Computed values

crystal, symmetry, case, experimental value, functional, volume per atom [A^3/atom]
tetragonal ordered Sc0.6In0.4N, "I4/mmm, No. 139", +0.75% [001] uniaxial strain, -, SevenNet-0 (machine-learned potential), 12.1
trigonal AuGaSe2, "P3m1, No. 156", -, -, PBEsol, 25.1
spinel TiS2, -, +1.5% (001) biaxial strain, unstrained TiS2 (C2/m): volume = 39.12 Å³/atom (diffraction), PBE, 20.0
tetragonal Ir2Cu, "P4/mmm, No. 123", -, -, PET-OMat-S (machine-learned potential), 15.5